Computed values

| Crystal | Symmetry | System | measured | Theory | Remark | Result |
|---|---|---|---|---|---|---|
| TaCrC2 | R-3m | - | - | SevenNet-l3i5 (machine-learned potential) | - | c<sub>44</sub> 158.1 GPa; VRH Poisson's ratio 0.313; v<sub>L</sub> (polycrystal) 6.708 km/s; S-wave velocity of the polycrystalline material 3.501 km/s; θ<sub>D</sub> from elastic constants 543.4 K |
| tetragonal ordered GaP<sub>0.75</sub>As<sub>0.25</sub> | #115 | -0.8% biaxial strain in the (001) plane | - | DFT (LDA) | - | energy difference ΔE with respect to the unstrained lattice 1.180 meV per atom; average in-plane normal stress (+ tensile, − compressive) -1.127 GPa |
| rhombohedral ordered Mg<sub>0.5</sub>Zn<sub>0.5</sub>O | #166 | - | - | PET-OMAD-S (machine-learned potential) | - | incompressibility 175 GPa |
| rhombohedral Zn<sub>3</sub>InAlO<sub>6</sub> | #160 | - | - | DFT (LDA) | - | average volume per atom 11.1 Å³/atom |
| trigonal TaWS<sub>3</sub>Se | #156 | - | - | PBE+D3(BJ) | - | cell length a 3.260 Å; c 12.18 Å; ρ 8.003 g cm⁻³; average nearest-neighbour interatomic distance 2.458 Å; minimum distance from Se to its nearest neighbors 2.540 Å; largest Se–ligand distance in the first coordination shell 2.540 Å |
| hexagonal La<sub>4</sub>MgOS<sub>6</sub> | #186 | - | - | DFT-PBE | - | cell length a 9.552 Å; c 6.841 Å; ρ 4.843 g cm⁻³; average nearest-neighbour interatomic distance 2.560 Å; minimum distance from S to its nearest neighbors 2.573 Å; largest S–ligand distance in the first coordination shell 2.999 Å |
| orthorhombic PtNiSi<sub>2</sub> | #31 | - | - | vdW-DF-cx | - | average volume per atom 13.7 Å³/atom |
| orthorhombic Hf<sub>3</sub>MoN<sub>4</sub> | #44 | on the lattice of Hf3ZrN4 | - | DFT-r2SCAN | - | average nearest-neighbour interatomic distance 2.250 Å; ⟨d⟩ from the Mo site to its 6 NNs 2.247 Å |
| tetragonal Cs<sub>2</sub>RbTaSe<sub>8</sub> | #121 | - | - | DFT (LDA) | - | ρ 5.332 g cm⁻³; average nearest-neighbour interatomic distance 2.622 Å; cell length a 8.708 Å; c 9.561 Å; mean distance between the Se site and its first-shell neighbors 2.352 Å |
| monoclinic SnGe<sub>4</sub>Si | #4 | - | - | MACE-MPA-0 (machine-learned potential) | - | average volume per atom 24.6 Å³/atom |
| cubic CsBr | #225 | on the lattice of CsCl | unstrained CsBr (CsCl type, Pm-3m): band gap 7.3 eV (mostly low-temperature values) | PBE+D3 | - | calculated band gap 4.48 eV |
| rhombohedral AuMnC<sub>2</sub>O<sub>6</sub> | #148 | - | - | PW91 | - | magnetization M 0.40 μB/atom |
| hexagonal WTiSe<sub>2</sub>Te<sub>2</sub> | #187 | - | - | rev-vdW-DF2 | - | ΔH<sub>f</sub> -0.50 eV/atom |
| fcc Ir | #225 | - | volume 14.15 Å³/atom (diffraction) | DFT-r2SCAN | - | average volume per atom 14.3 Å³/atom |
| orthorhombic Mn<sub>3</sub>Fe<sub>9</sub>Co<sub>4</sub> | #47 | -1.5% uniaxial strain along [001] | - | DFT-PBEsol | - | calculated band gap 0.00 eV |
| orthorhombic Cr<sub>2</sub>OSBr<sub>2</sub> | #25 | - | - | rev-vdW-DF2 | - | average volume per atom 20.2 Å³/atom |
| MoS<sub>2</sub> | - | 2D sheet, -1.2% biaxial strain in its plane | - | non-SCC DFTB+LJ (tight binding) | - | directionally averaged hole effective mass (harmonic mean) 0.786 m_e; energy difference ΔE with respect to the unstrained lattice 5.682 meV per atom; avg. in-plane σ<sub>2D</sub> (tension > 0) -2.430 N/m |
| monoclinic TiAl | #10 | +1.5% shear strain between [001] and [010] | - | rev-vdW-DF2 | - | D(E) averaged from about 0.2 eV below to about 0.2 eV above E<sub>F</sub> 0.699 states/eV per atom |
| cubic Ba<sub>2</sub>ZrTiO<sub>6</sub> | #225 | - | - | DFT-PBEsol | - | frequency of the lowest Γ-point optical mode (negative values denote imaginary frequencies) 107.2 1/cm |
| Ta2TiCN2 | Pm | - | - | DFT-PBE | - | ΔH<sub>f</sub> -0.89 eV/atom |
| GaNbC2 | P63mc | -1.5% biaxial strain in the (11-20) plane | - | DFT-PBEsol | - | energy difference ΔE with respect to the unstrained lattice 4.368 meV per atom; average in-plane normal stress (+ tensile, − compressive) -3.050 GPa |
| hexagonal Mg<sub>2</sub>PCl | #187 | - | - | PET-OMat-S (machine-learned potential) | - | polycrystalline shear modulus in the Voigt-Reuss-Hill approximation 16.14 GPa; E<sub>VRH</sub> 43.67 GPa; VRH Poisson's ratio 0.353 |
| hexagonal HfS<sub>2</sub> | #194 | - | - | vdW-DF-C09 | doubtful | D(E) averaged from about 0.2 eV below to about 0.2 eV above E<sub>F</sub> 0.136 states/eV per atom |
| ScNi6AsP3 | P-6m2 | +2.4% uniaxial strain along [0001] | - | WC | - | D(E) averaged from about 0.4 eV below to about 0.4 eV above E<sub>F</sub> 0.538 states/eV per atom; energy difference ΔE with respect to the unstrained lattice 4.141 meV per atom; tension-positive uniaxial stress 4.618 GPa |